According to DFT (PBEsol), a 2H delafossite copper gallium oxide(10-10) slab (5.1 Å thick) has a VBM depth below vacuum of 4.98 eV.
According to PET-OMat-S (machine-learned potential), ordered NiAl1.5In1.5 in P2/m has a Hill-averaged shear modulus GH of 20.16 GPa, a modulus of elasticity (Hill average) of 54.75 GPa and a maximum zone-centre vibrational frequency of the computational cell of 258.7 cm^-1.
At the DFT (PBE) level, L10 ZnPt shows an atomic volume of 14.6 Å³ per atom. Measurements on it find a volume of 14.40 Å³/atom (diffraction).
According to DFT (PBE), an AuPd(11-20) slab in R-3m (7.2 Å thick) has a surface formation energy of 1.26 J m-2.
At the DFT (PBEsol) level, aluminum incorporated on the silicon sublattice in WGeSi in I4mm (site fraction 1/9) shows a unit-cell parameter a of 3.256 Å, a cell length c of 8.033 Å, a doped-site bond distance d_avg, averaged over the 10 nearest neighbours of 2.681 Å and a change in cell volume per atom of 0.502 %.
At the DFT (PBE) level, a NiAs-type chromium antimonide(11-20) slab (8.0 Å thick) shows a DOS within ~0.4 eV of EF of 0.618 states/eV per atom, a spin polarization around the Fermi energy of 42.51 % and a highest spin moment of any atom of 3.311 μ_B.
At the DFT (PBE) level, an AlZn2Mn3(110) slab in P4/mmm (7.8 Å thick) shows a net spin moment of 1.54 μB per atom.
According to r2SCAN meta-GGA, the (110) surface of ZrSi2 in Fddd (6.6 Å film) has a surface formation energy of 2.03 J m-2.
At the PET-MAD-S 1.6 (machine-learned potential) level, ordered SrAl0.25In0.75Sn in P3m1 shows a K0 of 37 GPa.
According to DFT (PBEsol), a CoNiS2(10-10) slab in P-3m1 (8.7 Å thick) has a DOS within ~0.2 eV of EF of 0.918 states/eV per atom.
At the AM05 level, Nb substituting for Ti in cubic SrTiO3 in Pm-3m (1 in 8) (remark: doubtful) shows a net spin magnetization integrated over the cell of 0.114 μ_B and a highest spin moment of any atom of 0.028 μ_B.
At the DFT-LDA level, FeHfGe in P31m shows a DOS within ~0.4 eV of EF of 0.706 states/eV per atom.
According to SevenNet-l3i5+D3(BJ) (machine-learned potential), InNbO4 in P2/c has an atomic volume of 12.4 Å³ per atom. When InNbO4 (P2/c) is measured, the volume is 11.96 Å³/atom (diffraction).
According to DFT (PBEsol), niobium incorporated on the tantalum sublattice (site 2 of 2) in Ta2ZrCaO8 in C2 (site fraction 1/4) has a calculated maximum gap around the Fermi energy of 3.295 eV and a calculated electronic gap between occupied and empty levels of 3.295 eV.
At the r2SCAN meta-GGA level, Cd substituting for Al (site 1 of 2) in ScIn2Al2N5 in R3m (16.7% Cd) (remark: doubtful: the moment doesn't fit the electron count, so bands are partly filled on this k-mesh) shows a calculated maximum gap around the Fermi energy of 1.552 eV and a calculated electronic gap between occupied and empty levels of 0.000 eV.
At the DFT-LDA level, a neutral Se vacancy (next to 3 Mo) in WMoSe4 in P-6m2 (24-atom cell, from the pure elements) (remark: doubtful: it includes the strain energy of another functional's geometry) shows a defect formation energy of 3.27 eV.